First-principles data

* Au₃Ag₂ [P4/m]: GGA-PBEsol volume 16.8 Å^3/atom
* Ag₂ZnSiS₂Te₂ [Fmm2]: SevenNet-0 (machine-learned potential) volume 25.7 Å^3/atom
* Sc₂RuIn [P4/mmm]: r²SCAN volume 19.4 Å^3/atom; vs lab value: volume = 19.23 Å³/atom (293 K, diffraction)
* Cs₃KAg₂As₂ [Pm]: optB86b-vdW volume 34.3 Å^3/atom
* HgGaTeI [P3m1]: r2SCAN+rVV10 volume 33.1 Å^3/atom
* Be₂ZnHgS₄ [Pm]: sX-LDA volume 17.7 Å^3/atom
* Tl2TeCl2Br4 [C2/m]: r²SCAN volume 32.4 Å^3/atom
* BaNiIrAs2 [F222]: GGA-PBEsol volume 20.2 Å^3/atom
* Ba₄InGa₃Bi₄ [P3m1]: r²SCAN volume 35.0 Å^3/atom
* Ag₂Ga₂TeSe₃ [P1]: r²SCAN volume 26.1 Å^3/atom
* Ga4AlBN4Bi2 [Cm]: r²SCAN volume 16.6 Å^3/atom
* Zr₃Nb₂TaGe₄ [P2/m]: SevenNet-l3i5 (machine-learned potential) volume 18.3 Å^3/atom
* Y₆CSe₅ [C2/m]: PET-OMat-S (machine-learned potential) volume 23.0 Å^3/atom
* Y6LuGaO [F-43m]: SevenNet-l3i5 (machine-learned potential) volume 25.4 Å^3/atom
* WTi₂S₆ [P3̄1m]: PET-OMat-S (machine-learned potential) volume 18.7 Å^3/atom
* Ti₆Rh₈NiPd [I4/mmm]: r²SCAN volume 14.4 Å^3/atom